Computed values

[GGA-PBEsol] ZnO in F-43m, -1.2% uniaxial strain along [001] (remark: without LO-TO splitting): maximum zone-center phonon frequency (no LO-TO splitting) = 389 cm-1; vs experiment: unstrained ZnO (P63mc): highest zone-centre phonon 551.7 cm⁻¹ (single crystal, 10 K, inelastic neutron scattering)
[GGA-PBEsol] KC2S2 in I4/mmm (remark: without LO-TO splitting): maximum zone-center phonon frequency (no LO-TO splitting) = 1467 cm-1
[GGA-PBEsol] CaMgZnAl in F-43m, at 4.5 GPa (remark: without LO-TO splitting): maximum zone-center phonon frequency (no LO-TO splitting) = 288 cm-1
[PET-MAD-S 1.6+D3(BJ) (machine-learned potential)] γ-GaSe in R3m (remark: without LO-TO splitting): maximum zone-center phonon frequency (no LO-TO splitting) = 305 cm-1; vs experiment: highest zone-centre phonon 307.4 cm⁻¹ (γ, single crystal, 298 K, A1 mode, Raman scattering)